Simulation summary

HSE06 gives PtSnSeS2 (space group C2/m) ((010) in-plane biaxial strain of -2.25%, no out-of-plane cell relaxation) a calculated minimum direct band gap of 2.026 eV.
PET-OMat-S (machine-learned potential) predicts that WNb2C2Si (space group P63/mmc) has a wavenumber of the lowest-lying optical phonon at the Brillouin zone centre (negative if imaginary) of 55.93 cm^-1.
LAK predicts that Ti2Se3 (space group R-3c) (-0.5% biaxial strain in the (0001) plane) has a calculated band gap of 0.0 eV.
optPBE-vdW predicts that SrCu2 intermetallic (space group Fd-3m) (keeping the SrPt2 lattice) has a calculated band gap of 0.0 eV.
r²SCAN+D3(BJ)-ATM predicts that SnC (space group P42/mnm) (+1% uniaxial strain along [001], other dimensions held) has a wavenumber of the lowest-lying optical phonon at the Brillouin zone centre (negative if imaginary) of 49.18 cm^-1.
rVV10 predicts that ZrTaSi2Te2 (space group Imma) has a B_0 of 55 GPa.
HSE12s predicts that MoInZn2 intermetallic (space group P4/mmm) (remark: doubtful) has a ⟨v_F⟩ of 5.886 10⁵ m/s.
MS0 predicts that ruthenium platinum oxide (RuPtO4) (space group Cmmm) has a near-Fermi-level density of states (DOS, window half-width ≈ 0.4 eV) of 0.347 states/eV per atom, a spin polarization P close to the Fermi level of 35.23 % and a highest spin moment of any atom of 0.711 Bohr magnetons.
rev-vdW-DF2 predicts that BaCaIrAgN (space group Imma) has a near-Fermi-level density of states (DOS, window half-width ≈ 0.4 eV) of 0.390 states/eV per atom.
HSE06 gives strontium hafnium oxide (SrHfO3) (space group R-3) (ε_biax = +2% in the (0001) plane) a calculated minimum direct band gap of 5.963 eV. Experimentally, SrHfO3 (Pnma) has a band gap of 6.1 eV (film, spectroscopic ellipsometry).
MACE-MPA-0 (machine-learned potential) predicts that TaNbVW intermetallic (space group F-43m) has an E_f of 0.0 eV/atom.
r²SCAN+rVV10 gives InBr2I (space group C2/m) a mean distance d_avg of the 10 nearest atoms from the In site of 3.514 angstrom.
HSE03 predicts that TiV4W intermetallic (space group F-43m) has a near-Fermi-level density of states (DOS, window half-width ≈ 0.2 eV) of 1.379 states/eV per atom.
r²SCAN+D4 gives rubidium potassium sodium sulfide (RbK3Na4S4) (space group I4mm) (strained +3.6% in shear between [100] and [001]) a calculated band gap of 3.1 eV.
LDA predicts that AgBiOSe (space group P4/nmm) has a calculated band gap of 0.3 eV. In the lab, it shows a band gap of 0.96 eV (powder, optical characterization).
PBEsol+SOC predicts that Pt4Ni intermetallic (space group C2/m) has a near-Fermi-level density of states (DOS, window half-width ≈ 0.4 eV) of 1.437 states/eV per atom, a highest spin moment of any atom of 0.663 Bohr magnetons and a largest orbital moment magnitude on any atom of 0.054 Bohr magnetons.
r²SCAN predicts that SnAuAgIn intermetallic (space group I-4m2) has a wavenumber of the lowest-lying optical phonon at the Brillouin zone centre (negative if imaginary) of 39.81 cm^-1.
evGW0@r²SCAN gives Sr2Sc2O5 (space group C2/m) a calculated minimum direct band gap of 5.666 eV.
r²SCAN+D3(BJ)-ATM predicts that Sc6Pd3Li2Ag (space group Immm) has a near-Fermi-level density of states (DOS, window half-width ≈ 0.4 eV) of 0.716 states/eV per atom and a ΔH_mix relative to Sc2PdAg (Fm-3m) and Sc2PdLi (Fm-3m) of -2.820 meV/atom.
AM05 predicts that zinc hafnium nitride (ZnHfN2) (space group I41/amd) has a hole effective mass (harmonic mean over directions) of 0.561 m_e and a ΔE relative to P3m1 of 63.54 meV/atom.
r²SCAN predicts that magnesium cadmium zinc telluride (Mg2CdZnTe4) (space group P-4m2) (ε_biax = +3% in the (110) plane) has a calculated band gap of 1.8 eV.
r²SCAN gives rubidium sodium iodide (Rb3Na2I5) (space group Immm) an E_f of -1.7 eV/atom.
r²SCAN gives Na3Ag3Sb2 (space group R-3m) an E_f of -0.3 eV/atom.
HSE06 gives Ti5Al intermetallic (space group Cmmm) a calculated band gap of 0.0 eV.
r²SCAN gives Heusler MnCo2Si (space group Fm-3m) a wavenumber of the lowest-lying optical phonon at the Brillouin zone centre (negative if imaginary) of 274.4 cm^-1.
HSE06+BSE gives zinc-blende BP (space group F-43m) (strained +3% in shear between [001] and [110]) a 589 nm refractive index with excitonic contributions included of 3.222. Experimentally, unstrained BP (F-43m) has a refractive index of 3 (at 632.8 nm, 298 K, Brewster angle).
PET-OMAD-S (machine-learned potential) predicts that strontium tin antimonide (SrSn2Sb2) (space group C2/m) has a volume of 31 Å^3/atom.
AM05 predicts that strontium silver copper arsenide (Sr2AgCuAs2) (space group P-6m2) has a volume of 23 Å^3/atom.
SOGGA11 predicts that ZrSiC2 (space group P3m1) (pressurized to 2.5 GPa) (remark: without LO-TO splitting) has a highest optical phonon frequency at Γ of 791 cm^-1.
HSE06 gives Bi2AsN (space group P4/mmm) a near-Fermi-level density of states (DOS, window half-width ≈ 0.2 eV) of 0.161 states/eV per atom.
optPBE-vdW predicts that TaWMo2 intermetallic (space group Cmmm) has a calculated band gap of 0.0 eV.
r²SCAN predicts that wurtzite AlN (space group P63mc) has a θ_D^el of 967.0 K. When it is measured, the Debye temperature is 962 K (wurtzite, for T < 300 K).